DFT results

The (110) face of tetragonal SrC₂ in I4/mmm (8.7 Å thick film) was studied in DFT (PBE), where its computed smallest direct gap equals 2.244 eV.
Within DFT (PBEsol), the (100) surface of Sc2InAl2N5 in C2/m (8.8 Å film) is found to have a computed smallest direct gap of 0.686 eV.
Cd₅Se₃Te₂ in Imm2 was studied in HSE06@PBE, where its computed smallest direct gap equals 0.941 eV. As measured, CdSe0.6Te0.4 (hexagonal, P63mc) has a band gap of 1.55 eV (film, optical absorption).
B20 RuGe was studied in DFT (PBEsol) (remark: doubtful: the gap is so narrow that the bands may be crossed or inverted), where its computed smallest direct gap equals 0.248 eV. As measured, it has a band gap of 0.15 eV (B20 cubic, ceramic, electrical resistivity).